{"compound": "MgAgZn", "space_group": "Imma, no. 74", "method": "r2SCAN", "mean atomic volume [Å3/atom]": 17}
{"compound": "Na9Li16Lu6Ir5", "space_group": "Pmm2, no. 25", "method": "r2SCAN", "mean atomic volume [Å3/atom]": 24}
{"compound": "K2SiP2", "space_group": "Ibam, no. 72", "method": "r2SCAN+rVV10", "mean atomic volume [Å3/atom]": 27}
{"compound": "HfTaSe", "space_group": "P4/nmm, no. 129", "method": "r2SCAN+rVV10", "mean atomic volume [Å3/atom]": 20}
{"compound": "Sr4Ga(CN2)N3", "space_group": "P21/c", "method": "r2SCAN", "mean atomic volume [Å3/atom]": 17, "measured": "volume = 16.73 Å³/atom (150 K, diffraction)"}
{"compound": "CaPt3As", "space_group": "P4/nmm, no. 129", "method": "r2SCAN", "mean atomic volume [Å3/atom]": 18}
{"compound": "LaY", "space_group": "P4/mmm, no. 123", "method": "r2SCAN", "mean atomic volume [Å3/atom]": 35}
{"compound": "Na2Te5", "space_group": "P-1, no. 2", "method": "r2SCAN+rVV10", "mean atomic volume [Å3/atom]": 32}
{"compound": "CsRb2VO4", "space_group": "I-42m", "method": "r2SCAN", "mean atomic volume [Å3/atom]": 22}
{"compound": "Na2NiSe2", "space_group": "Cmc2_1, no. 36", "method": "r2SCAN", "mean atomic volume [Å3/atom]": 21}
{"compound": "Na5Ba2O", "space_group": "I-4m2, no. 119", "method": "r2SCAN+rVV10", "mean atomic volume [Å3/atom]": 39}
{"compound": "Rb2InAlAs4", "space_group": "P4_2/m, no. 84", "method": "r2SCAN+rVV10", "mean atomic volume [Å3/atom]": 29}
{"compound": "ThZr(CN2)N2", "space_group": "R3m, no. 160", "method": "r2SCAN", "mean atomic volume [Å3/atom]": 16}
{"compound": "TeCl3F3", "space_group": "R3m, no. 160", "method": "r2SCAN+D4", "mean atomic volume [Å3/atom]": 25}
{"compound": "magnesium monohydride", "space_group": "P-3m1, no. 164", "method": "r2SCAN", "mean atomic volume [Å3/atom]": 12}
{"compound": "HoNiB4", "space_group": "Pbam, no. 55", "method": "r2SCAN", "mean atomic volume [Å3/atom]": 9}
{"compound": "TaHgPbSb", "space_group": "P4/nmm, no. 129", "method": "r2SCAN", "mean atomic volume [Å3/atom]": 25}
{"compound": "Ni5Be3Si4", "space_group": "R-3m, no. 166", "method": "r2SCAN", "mean atomic volume [Å3/atom]": 11}
{"compound": "Pd3Hg", "space_group": "I4/mmm", "method": "r2SCAN", "mean atomic volume [Å3/atom]": 16}
{"compound": "K22Si10O21", "space_group": "P1, no. 1", "method": "r2SCAN", "mean atomic volume [Å3/atom]": 20}
{"compound": "Ra2AcTaO6", "space_group": "R-3, no. 148", "method": "r2SCAN", "mean atomic volume [Å3/atom]": 17}
{"compound": "Al2(CN2)I4", "space_group": "C2/m, no. 12", "method": "r2SCAN+D4", "mean atomic volume [Å3/atom]": 34}
{"compound": "Nb2V3Ga", "space_group": "R-3m, no. 166", "method": "r2SCAN", "mean atomic volume [Å3/atom]": 15}
{"compound": "Zn4Sb2S7", "space_group": "Imm2, no. 44", "method": "r2SCAN+rVV10", "mean atomic volume [Å3/atom]": 23}
{"compound": "KAs4O6Br", "space_group": "P6/mmm, no. 191", "method": "r2SCAN+rVV10", "mean atomic volume [Å3/atom]": 18, "measured": "volume = 17.91 Å³/atom (diffraction)"}
{"compound": "Li3TmCuO4", "space_group": "Pmm2, no. 25", "method": "r2SCAN", "mean atomic volume [Å3/atom]": 11}
{"compound": "KNa2Bi", "space_group": "Pnma", "method": "r2SCAN+rVV10", "mean atomic volume [Å3/atom]": 35}
{"compound": "Au2Cd", "space_group": "Immm, no. 71", "method": "r2SCAN", "mean atomic volume [Å3/atom]": 18}
{"compound": "lead bismuth oxybromide", "space_group": "P4/mmm, no. 123", "method": "r2SCAN", "mean atomic volume [Å3/atom]": 21}
{"compound": "SrMgZnTe", "space_group": "F-43m, no. 216", "method": "r2SCAN+rVV10", "mean atomic volume [Å3/atom]": 28}
{"compound": "LiSr2ReN4", "space_group": "I-4", "method": "PBE", "mean atomic volume [Å3/atom]": 16}
{"compound": "NbOBr2F", "space_group": "Imm2, no. 44", "method": "r2SCAN+D4", "mean atomic volume [Å3/atom]": 25}